DFT results

PBEsol+D3(BJ) gives tetragonal RbCaInP2 (P-4m2) ((001)-plane biaxial strain: -1.2%) an energy relative to the unstrained cell of 2.296 meV/atom and a mean in-plane stress, positive in tension of -0.893 GPa.
PBEsol predicts that monoclinic Ge2Sb2Se2Te3 (Cm) (remark: doubtful) has a calculated band gap of 0.3 eV.
r2SCAN+D3(BJ) predicts that Al3B5N8 (P3m1) has a lattice constant a of 2.624 Å, a lattice constant c of 27.00 Å, a density of 2.549 g/cm³ and a mean distance to the nearest neighbour of 1.625 Å.
PBEsol predicts that cubic CdSnGa4O8 (F-43m) has a density of 6.343 g/cm³, a mean distance to the nearest neighbour of 2.054 Å, a lattice constant a of 8.742 Å and a mean distance from the Sn site to its 4 nearest neighbours of 2.193 Å.
RPBE gives monoclinic PtNiCu2 (C2/m) a density of states within about 0.2 eV of the Fermi level of 0.605 states/eV per atom and a mean Fermi velocity of 4.589 10⁵ m/s.
MACE-MPA-0 (machine-learned potential) gives monoclinic SnSSe (Cc) (+1.6% [010] uniaxial strain) a volume of 32 Å³ per atom.
HSE06@PBE predicts that monoclinic YLuSi2O7 (C2/m) ((100)-plane biaxial strain: -1.5%) has a calculated smallest direct gap of 6.779 eV.
rev-vdW-DF2 gives trigonal NbSnS2Se2 (P3m1) ((0001)-plane biaxial strain: +0.8%) a strain normal to the (0001) plane of -0.564 %.
PBE gives tetragonal Lu2VCrO6 (P4/mmm) (at the lattice parameters of La2VCrO6) a density of states within about 0.2 eV of the Fermi level of 0.326 states/eV per atom, a spin polarisation near the Fermi level of 69.89 % and a largest spin moment on one atom of 2.692 μB.
PBEsol predicts that cubic TiPd2Ag (Fm-3m) has a lowest optical phonon at the zone centre (negative if imaginary) of 130.4 cm⁻¹.
Tersoff (force field) gives c-silicon a volume of 20 Å³ per atom. As measured, it has a volume of 20.02 Å³/atom (diffraction).
PBEsol predicts that hexagonal magnesium sulphide (MgS) (P63mc) (at 3 GPa) has a change in volume of -4.564 %.
WC predicts that B2 lead(II) telluride (at the lattice parameters of InTe) has a calculated band gap of 0.0 eV. As measured, unstrained PbTe (Fm-3m) has a band gap of 0.31 eV (direct).
PBE predicts that tetragonal Ca3Hg2 (P4/mbm) (at the lattice parameters of Sr3Hg2) has a mean distance to the nearest neighbour of 3.433 Å and a mean distance from the Ca site to its first shell of neighbours of 3.497 Å.
PBE gives orthorhombic Mg3FeB8 (Cmmm) ((001)-plane biaxial strain: +1%) a net magnetic moment of 0.1 μB per atom.
PBE gives rhombohedral Fe2Co4InSi (R-3m) ((0001)-plane biaxial strain: +2%) a largest spin moment on one atom of 2.883 μB, an energy relative to the unstrained cell of 8.486 meV/atom and a mean in-plane stress, positive in tension of 6.106 GPa.
rSCAN gives trigonal SnZrReSe6 (P3m1) a density of states within about 0.2 eV of the Fermi level of 0.216 states/eV per atom, a spin polarisation near the Fermi level of 7.18 % and a largest spin moment on one atom of 2.192 μB.
PBE gives monoclinic Ni4GeSi3 (P21/m) a density of states within about 0.4 eV of the Fermi level of 0.304 states/eV per atom.
PBE predicts that tetragonal Hf2Ni2Sn (P4/mbm) (+2.25% [100] uniaxial strain) has a lattice constant c of 3.363 Å, a density of 11.50 g/cm³, a mean distance to the nearest neighbour of 2.637 Å, a shortest distance from Ni to its first shell of neighbours of 2.532 Å, a longest distance from Ni to its first shell of neighbours of 2.861 Å and a mean transverse strain of -0.748 %.
PBEsol gives trigonal Cd2SSe (P3m1) a mean electron effective mass of 0.08 electron masses.
PET-MAD-S 1.6 (machine-learned potential) gives hexagonal ReMoO6 (P6/mmm) ((10-10)-plane biaxial strain: +3%) an energy relative to the unstrained cell of 33.71 meV/atom and a mean in-plane stress, positive in tension of 11.75 GPa.
PBE predicts that FeNi2 (I4/mmm) has a density of states within about 0.2 eV of the Fermi level of 0.822 states/eV per atom, a mean Fermi velocity of 3.660 10⁵ m/s, a spin polarisation near the Fermi level of -58.84 % and a largest spin moment on one atom of 2.645 μB.
MACE-MPA-0 (machine-learned potential) gives hexagonal CdIn2SnO6 (P-6m2) a volume of 14 Å³ per atom.
PBEsol predicts that trigonal TiMoN2 (P-3m1) has a formation energy of -1.2 eV per atom.